Computed values

r²SCAN run on rhombohedral AlBa2Pt6Si (space group R-3m, no. 166) finished: D(EF) = 0.58 per eV per atom
r²SCAN run on tetragonal AuGe2Hf (space group P4/nmm, no. 129) finished: plasma energy ħω_p = 4.80 eV, √⟨v_F²⟩ = 6.61 ×10⁵ m/s, λ × ρ0 = 14.9 ×10⁻¹⁶ Ω m², minimum unscreened plasma frequency = 4.37 eV, largest principal value of ωp = 5.00 eV, ρ × λ (best axis) = 14.1 ×10⁻¹⁶ Ω m²
r²SCAN run on monoclinic Ac2CdO6Ru (space group P2_1/c, no. 14) finished: computed lowest direct bandgap = 0.41 eV, computed band gap including spin-orbit coupling = 0.38 eV
r²SCAN run on CaCu2Zn4 (space group I4/mmm) finished: ε2 at 0.5 eV excluding the intraband (Drude) term = 89, ε2 at 0.75 eV excluding the intraband (Drude) term = 68, ε2 at 1 eV excluding the intraband (Drude) term = 45, ε2 at 1.25 eV excluding the intraband (Drude) term = 24, ε2 at 1.5 eV excluding the intraband (Drude) term = 16, ε2 at 2 eV excluding the intraband (Drude) term = 11
r2SCAN+U run on monoclinic CuLi4Mn3O16P4 (space group Pm, no. 6) finished: site-resolved magnetic moment (Cu) = -0.70 μB
r²SCAN run on cubic Fe4P12U (space group Im-3, no. 204) finished: B0 = 171 GPa
r2SCAN+rVV10 run on orthorhombic BiHgInS4 (space group Imma, no. 74) finished: electron band mass = 0.25 m₀
r²SCAN run on LaPt4Sn (space group F-43m) finished: avg. Bader charge (La) = 1.63 e, avg. Bader charge (Pt) = -0.56 e, avg. Bader charge (Sn) = 0.60 e
r2SCAN+U run on tetragonal Mg6MnO8Zn (space group P4/mmm, no. 123) finished: bulk-to-shear modulus ratio = 1.47, P-wave velocity VP = 8.67 km s⁻¹, shear wave velocity = 5.17 km s⁻¹, average speed of sound = 5.73 km s⁻¹, Debye temp. = 802 K, minimum lattice contribution to the thermal conductivity = 2.3 W/(m K)
r²SCAN run on orthorhombic CsF7Lu2 (space group Cmmm, no. 65) finished: splitting of the top two valence bands = 0.00 eV
r2SCAN shifted to the HSE06 gap + SOC run on K2PbCdCl6 (space group P4mm) finished: long-wavelength index of refraction = 1.81, ε_inf = 3.27, refractive index at a wavelength of 589 nm = 1.88, optical anisotropy Δn in the long-wavelength limit = 0.036, birefringence (λ = 589 nm) = 0.068, constringence = 13
r²SCAN run on rhombohedral Au2GaSr (space group R-3m, no. 166) finished: strontium electric field gradient (Vzz) = -4.65 ×10²¹ V/m², asymmetry parameter of the electric field gradient at Sr = 0.00, abs(CQ) for Sr = 34.3 MHz, maximum strontium nuclear quadrupole resonance (NQR) frequency = 5.71 MHz, gallium electric field gradient (Vzz) = 8.00 ×10²¹ V/m², asymmetry parameter of the electric field gradient at Ga = 0.00
r²SCAN run on Y3ZnIn3Ge2 (space group P-62m) finished: 400–700 nm absorption cross section per volume of a sphere in water in the small-particle limit = 11 μm²/μm³, 700–1350 nm absorption cross section per volume of a sphere in water in the small-particle limit = 3.6 μm²/μm³
r²SCAN run on orthorhombic CaMg5 (space group Cmmm, no. 65) finished: atomic volume = 25.4 Å3/atom
r²SCAN run on monoclinic B5BaKO9 (space group P2_1/c, no. 14) finished: electron effective mass along the b axis = 0.62 m₀, conduction-band effective mass along the [101] axis = 0.67 m₀, electron effective mass at 24° from the a axis = 0.83 m₀
r²SCAN run on Rh2CuAl4 (space group P4/mmm) finished: ε2 at 0.5 eV excluding the intraband (Drude) term = 55, ε2 at 0.75 eV excluding the intraband (Drude) term = 49, ε2 at 1 eV excluding the intraband (Drude) term = 19, ε2 at 1.25 eV excluding the intraband (Drude) term = 9.8, ε2 at 1.5 eV excluding the intraband (Drude) term = 5.6, ε2 at 2 eV excluding the intraband (Drude) term = 3.4
r²SCAN run on tetragonal AgLa2Ni3Sb4 (space group P-4m2, no. 115) finished: 400–700 nm absorption cross section per volume of a sphere in water in the small-particle limit = 16 μm²/μm³, 700–1350 nm absorption cross section per volume of a sphere in water in the small-particle limit = 6.5 μm²/μm³
r2SCAN+rVV10 run on monoclinic Bi2K3PuTe6 (space group C2/m, no. 12) finished: hull distance = 3 meV/atom, cohesion energy = 3.19 eV/atom, density ρ = 5.86 g/cm³, E_form (SOC) = -0.914 eV/atom
r2SCAN+rVV10 run on tetragonal C9H8N4 (space group P4_2/n, no. 86) finished: atomic volume = 10.6 Å3/atom [experiment: volume = 11.15 Å³/atom (130 K, diffraction)]
r²SCAN run on triclinic BaPuO4(OH)·H2O (space group P-1, no. 2) finished: hull distance = 6 meV/atom, cohesion energy = 4.74 eV/atom, density ρ = 5.60 g/cm³, E_form (SOC) = -2.118 eV/atom
r²SCAN run on orthorhombic AlGaNbTi (space group Pmmm, no. 47) finished: B0 = 142 GPa
r2SCAN shifted to the HSE06 gap run on TlPTeO5 (space group P-1) finished: n at 589 nm along the indicatrix axis 19° from the crystallographic c axis = 1.85, index of refraction at 589 nm along a principal axis tilted 19° from a = 1.96, RI at 589 nm (vibration direction 46° from b) = 2.00
r2SCAN+rVV10 run on PuBr4 (space group C2/c) finished: effective valence band density of states (300 K) = 1.3e+20 per cm³, energy offset ΔE to the next same-spin valence band = 0.04 eV, absolute VBM↑–VBM↓ separation = 0.21 eV
r2SCAN+rVV10 run on orthorhombic Br4CsKPd (space group Pmmm, no. 47) finished: atomic volume = 36.7 Å3/atom
r2SCAN+U+rVV10 run on monoclinic Cl8CrFe2 (space group Cm, no. 8) finished: width of the fully spin-polarized energy window below the VBM = 0.62 eV, opposite-spin CBM relative to the overall CBM = 1.96 eV
r²SCAN run on orthorhombic Er2InNi2 (space group Cmmm, no. 65) finished: ε2 at 3 eV excluding the intraband (Drude) term = 11, ε2 at 5 eV excluding the intraband (Drude) term = 6.9
HSE06 run on C15H22O2 (space group P21) finished: computed electronic band gap = 4.25 eV
r2SCAN+U run on ScTaV2O6 (space group R3) finished: Ta–O nearest-neighbor distance = 1.95 angstrom, Sc–O nearest-neighbor distance = 2.04 angstrom, V–O nearest-neighbor distance = 2.10 angstrom
r2SCAN+U+rVV10 run on NiSn2F6 (space group P-3) finished: B0 = 32 GPa
HSE06 run on trigonal Pb2Sb2Te5 (space group P-3m1, no. 164) finished: computed lowest direct bandgap = 0.69 eV, computed band gap including spin-orbit coupling = 0.13 eV, computed lowest direct energy gap with spin–orbit effects = 0.13 eV
r2SCAN+U+rVV10 run on Hg3CrO2F6 (space group R-3m) finished: site-resolved magnetic moment (Cr) = 1.73 μB, site-resolved magnetic moment (O) = -0.04 μB
r²SCAN run on tetragonal CLaRu2Zn2 (space group P4/mmm, no. 123) finished: abs(CQ) for Ru = 97.9 MHz, maximum ruthenium nuclear quadrupole resonance (NQR) frequency = 28.4 MHz, zinc electric field gradient (Vzz) = -4.94 ×10²¹ V/m², asymmetry parameter of the electric field gradient at Zn = 0.00, abs(CQ) for Zn = 14.6 MHz, maximum zinc nuclear quadrupole resonance (NQR) frequency = 4.37 MHz